{"compound": "Co3Ga2Ge", "space_group": "Cmmm", "method": "MACE-MPA-0 (machine-learned potential)", "B_0 [GPa]": 181}
{"compound": "MgN6", "space_group": "Fddd", "method": "GGA-PBEsol", "B_0 [GPa]": 9}
{"compound": "Mg2La2CuAgP4", "space_group": "No. 8", "method": "GGA-PBEsol", "B_0 [GPa]": 80}
{"compound": "AgGaS2 (silver gallium disulfide)", "space_group": "No. 9", "method": "r²SCAN", "B_0 [GPa]": 69, "lab value": "AgGaS2 (I-42d): bulk modulus = 66.8 GPa"}
{"compound": "Ta4Cr3", "space_group": "No. 191", "method": "PET-OMat-S (machine-learned potential)", "B_0 [GPa]": 222}
{"compound": "Zn2SeTe", "space_group": "No. 156", "method": "GAM", "B_0 [GPa]": 40}
{"compound": "YAlO3 (yttrium monoaluminate)", "space_group": "No. 11", "method": "GGA-PBEsol", "B_0 [GPa]": 144, "lab value": "YAlO3 (Pnma): bulk modulus = 192 GPa (isothermal equation of state from diffraction to 8.8 GPa)"}
{"compound": "YIrAl4Si2", "space_group": "No. 123", "method": "PET-OMAD-S (machine-learned potential)", "B_0 [GPa]": 105}
{"compound": "NbWGe2Si2", "space_group": "No. 65", "method": "GGA-PBEsol", "B_0 [GPa]": 190}
{"compound": "CaSnSSe", "space_group": "No. 25", "method": "GGA-PBEsol", "B_0 [GPa]": 50}
{"compound": "SrCaNBr", "space_group": "No. 160", "method": "GGA-PBEsol", "B_0 [GPa]": 55}
{"compound": "V8Au", "space_group": "No. 139", "method": "PET-OMat-S (machine-learned potential)", "B_0 [GPa]": 179}
{"compound": "V6Mn4CoPd", "space_group": "No. 139", "method": "GGA-PBEsol", "B_0 [GPa]": 240}
{"compound": "MgYScIn", "space_group": "No. 216", "method": "PET-OMAD-S (machine-learned potential)", "B_0 [GPa]": 55}
{"compound": "Ba4Zn2SbAsBi2", "space_group": "No. 8", "method": "GGA-PBEsol", "B_0 [GPa]": 28}
{"compound": "Cd2Pb2SnS5", "space_group": "No. 160", "method": "GGA-PBEsol", "B_0 [GPa]": 69}